When ZnCdSeTe (space group #156) (uniaxially strained by +0.8% along [11-20]) is calculated with PET-OMAD-S (machine-learned potential) (remark: without LO-TO splitting), the highest zone-center phonon frequency is 183 cm-1.
When Nb3Ta3C2As4 (space group #164) is calculated with MACE-MPA-0 (machine-learned potential) (remark: without LO-TO splitting), the highest zone-center phonon frequency is 539 cm-1.
When a sheet of WS2 is calculated with PBE (remark: without LO-TO splitting), the highest zone-center phonon frequency is 427 cm-1.
We ran PBEsol on ScYN2 (space group P4/mmm) (remark: without LO-TO splitting) and found that its highest zone-center phonon frequency is 525 cm-1.
When ZnCdO2 (space group #156) ((0001) in-plane biaxial strain of +2.25%, no out-of-plane cell relaxation) is calculated with PET-OMat-S (machine-learned potential) (remark: without LO-TO splitting), the highest zone-center phonon frequency is 479 cm-1.
We ran r2SCAN on CdLiBi (space group P4/nmm) (remark: without LO-TO splitting) and found that its highest zone-center phonon frequency is 298 cm-1.
We ran PET-OMat-S (machine-learned potential) on SnFe6GeC2 (space group #123) (remark: without LO-TO splitting) and found that its highest zone-center phonon frequency is 756 cm-1.
We ran PBEsol on Ti2GeO6 (space group #21) (uniaxially strained by +2.4% along [100]) (remark: without LO-TO splitting) and found that its highest zone-center phonon frequency is 993 cm-1.
When B1 LiCl is calculated with PBEsol (remark: without LO-TO splitting), the highest zone-center phonon frequency is 209 cm-1. In the lab, LiCl (Fm-3m) shows a highest zone-centre phonon of 201 cm⁻¹ (film, far-infrared transmission).
We ran PBEsol on Ru2SrAs2 (space group #139) (uniaxially strained by -1% along [100]) (remark: without LO-TO splitting) and found that its highest zone-center phonon frequency is 285 cm-1.
When PdNi3 (space group #225) (at 2 GPa) is calculated with MEAM (force field) (remark: without LO-TO splitting), the highest zone-center phonon frequency is 281 cm-1.
We ran r2SCAN on WC-type NbN (space group P-6m2) (at 12 GPa) (remark: without LO-TO splitting) and found that its highest zone-center phonon frequency is 575 cm-1.
We ran PBE on Ga2PSb (space group #115) (remark: without LO-TO splitting) and found that its highest zone-center phonon frequency is 302 cm-1.
We ran r2SCAN on AlBaSi (space group #187) ((0001) in-plane biaxial strain of -1.5%, no out-of-plane cell relaxation) (remark: without LO-TO splitting) and found that its highest zone-center phonon frequency is 444 cm-1.
When ilmenite-type SnZnO3 (+2% (0001) biaxial strain) is calculated with rigid-ion Morse (force field) (remark: without LO-TO splitting), the highest zone-center phonon frequency is 736 cm-1.
We ran r2SCAN on GaInN2 (space group #160) (remark: without LO-TO splitting) and found that its highest zone-center phonon frequency is 663 cm-1.
When Al3Ga3P2As4 (space group Cm) is calculated with GFN1-xTB (tight binding) (remark: without LO-TO splitting), the highest zone-center phonon frequency is 386 cm-1.
When TiN (+1.5% (001) biaxial strain) is calculated with PET-OMat-S (machine-learned potential) (remark: without LO-TO splitting), the highest zone-center phonon frequency is 505 cm-1.
We ran PET-MAD-S 1.6 (machine-learned potential) on Al2CS (space group #160) (remark: without LO-TO splitting) and found that its highest zone-center phonon frequency is 743 cm-1.
When OsMnTi2 (space group #225) (at 4.5 GPa) is calculated with PBE (remark: without LO-TO splitting), the highest zone-center phonon frequency is 303 cm-1.
We ran PET-OMat-S (machine-learned potential) on CoCuSe2 (space group #156) (remark: not the ground state; without LO-TO splitting) and found that its highest zone-center phonon frequency is 253 cm-1.
When SnLiSr (space group #194) is calculated with MACE-MPA-0 (machine-learned potential) (remark: without LO-TO splitting), the highest zone-center phonon frequency is 279 cm-1.
We ran PET-OMat-S (machine-learned potential) on CuAu-ordered GaAlAs2 (space group P-4m2) (+1% biaxial strain in the (001) plane) (remark: without LO-TO splitting) and found that its highest zone-center phonon frequency is 352 cm-1.
When CdAu2Y (space group #225) is calculated with AM05 (remark: without LO-TO splitting), the highest zone-center phonon frequency is 170 cm-1.
When Mg4As2O9 (space group P-3c1) is calculated with PBE (remark: without LO-TO splitting), the highest zone-center phonon frequency is 720 cm-1.
When InSc4N5 (space group #87) is calculated with PET-OMat-S+D3(BJ) (machine-learned potential) (remark: without LO-TO splitting), the highest zone-center phonon frequency is 554 cm-1.
When MnHf (space group #221) is calculated with AM05 (remark: doubtful: the cell isn't fully relaxed; without LO-TO splitting), the highest zone-center phonon frequency is 207 cm-1.
When Zr2CaPbO6 (space group #123) is calculated with SevenNet-l3i5 (machine-learned potential) (remark: without LO-TO splitting), the highest zone-center phonon frequency is 803 cm-1.
When epsilon-TiH2 (space group I4/mmm) (+1.6% biaxial strain in the (001) plane) is calculated with vdW-DF2 (remark: without LO-TO splitting), the highest zone-center phonon frequency is 1357 cm-1.
We ran PET-OMat-S (machine-learned potential) on AgTe (space group #216) (remark: without LO-TO splitting) and found that its highest zone-center phonon frequency is 139 cm-1.
We ran PET-OMat-S (machine-learned potential) on Ga3In4Sb6As (space group #160) (remark: without LO-TO splitting) and found that its highest zone-center phonon frequency is 228 cm-1.
When Sn3SiS8 (space group R-3m) is calculated with PET-OMAD-S (machine-learned potential) (remark: without LO-TO splitting), the highest zone-center phonon frequency is 401 cm-1.